DFT (PBEsol) gives RbNa₂ in P-3m1, #164 an average DOS within approximately ±0.4 eV of the Fermi level of 0.604 states/eV per atom, a Voigt–Reuss–Hill shear modulus of 1.34 GPa, a polycrystalline Young's modulus (Hill) of 3.71 GPa, a Γ-point frequency of the computational cell's topmost phonon branch of 93.98 1/cm, a Poisson's ratio from the Hill-averaged bulk and shear moduli of 0.382 and a polycrystalline P-wave velocity of 2.222 km/s.

DFT (PBEsol) predicts that rock-salt scandium mononitride in Fm-3m, #225 has an average DOS within approximately ±0.4 eV of the Fermi level of 0.042 states/eV per atom, a Voigt–Reuss–Hill shear modulus of 166.5 GPa, a polycrystalline Young's modulus (Hill) of 396.7 GPa, an elastic modulus C11 of 429.9 GPa, an elastic modulus C12 of 106.3 GPa and an elastic modulus C44 of 169.8 GPa.

DFT (PBEsol) predicts that rock-salt SnSb in Fm-3m has an average DOS within approximately ±0.4 eV of the Fermi level of 0.489 states/eV per atom, an elastic modulus C11 of 130.6 GPa and a Γ-point frequency of the computational cell's topmost phonon branch of 127.4 1/cm.

Experiment gives TiB2 (P6/mmm) a shear modulus of 263 GPa (isotropic average), a Young's modulus of 530 GPa (powder, reinforcement particulate), a C11 of 690 GPa (hexagonal, single crystal, 298 K), a C12 of 48 GPa (single crystal, dynamic resonance) and a C13 of 98.4 GPa (single crystal, 300 K, rectangular parallelepiped resonance). DFT (PBEsol) predicts that AlB2-type titanium diboride in P6/mmm, #191 has an average DOS within approximately ±0.4 eV of the Fermi level of 0.129 states/eV per atom, a Voigt–Reuss–Hill shear modulus of 270.2 GPa, a polycrystalline Young's modulus (Hill) of 605.5 GPa, an elastic modulus C11 of 676.9 GPa, an elastic modulus C12 of 71.13 GPa and an elastic modulus C13 of 110.5 GPa.